DFT results

Calculations on neutral Va_Zr in ordered Zr0.5Ti1.5CS (P3m1) (32-atom cell, from the pure elements) with HSE06 hybrid DFT (remark: doubtful: it includes the strain energy of another functional's geometry) yield a formation energy of 4.7 eV.

With r2SCAN+D3(BJ)-ATM, we obtain for a (010)-oriented surface of yttrium scandium germanide (YScGe2) (Pmc2_1) (11.1 Å film) a surface energy of 1.7 J/m².

With r2SCAN meta-GGA, we obtain for a (010)-oriented surface of hafnium titanium tantalum nitride (Hf3Ti2TaN6) (C2/m) (14.0 Å film) a work function of 3.2 eV.

Calculations on neutral Va_Al (site 6 of 6) in Al6PAs3Sb2 (P3m1) (48-atom cell) with SOGGA (remark: doubtful: the moment doesn't fit the electron count, so bands are partly filled on this k-mesh) yield a net spin moment of the cell of 0.519 μB and a largest spin moment on one atom of 0.034 μB.

When Sr2TiO3F2 (P4/nmm) is measured, the band gap is 3.36 eV (powder, 295 K, diffuse reflectance). Calculations on Sr2TiO3F2 (P4/nmm) with r2SCAN+D3(BJ) yield a theoretical band gap of 2.8 eV.

Calculations on Rb2NiBr4Cl2 (I4/mmm) with r2SCAN+rVV10 yield a volume of 28 Å³ per atom.

With GGA-PBEsol, we obtain for barium titanium cobalt oxide (Ba4TiCoO8) (Cmmm) (remark: doubtful: the average over energy may be far from the value at the Fermi level itself, and can even change the other way) a density of states within about 0.4 eV of the Fermi level of 0.319 states/eV per atom.

With DFT-LDA, we obtain for Cd2Zn3HgS5Te (P1) a hole mass (harmonic mean over directions) of 0.255 m_e.

Calculations on ordered Hf0.5Ti0.5Ge2 (C2/m) with GGA-PBEsol yield a bulk modulus of 118 GPa.

With MACE-MPA-0 (machine-learned potential), we obtain for L12 trinickel aluminide a volume of 11 Å³ per atom.

Calculations on SrHOI (Pnma) with r2SCAN meta-GGA yield a theoretical band gap of 4.5 eV.

Experiment gives undoped As2Se3 (amorphous) an optical gap of 1.76 eV (298 K, Tauc gap). Calculations on Ir_As (3-fold site) in diarsenic triselenide (C2/m) (1 in 12) with HSE06 hybrid DFT yield a theoretical widest gap near the Fermi level of 0.941 eV and a theoretical gap between filled and empty levels of 0.941 eV.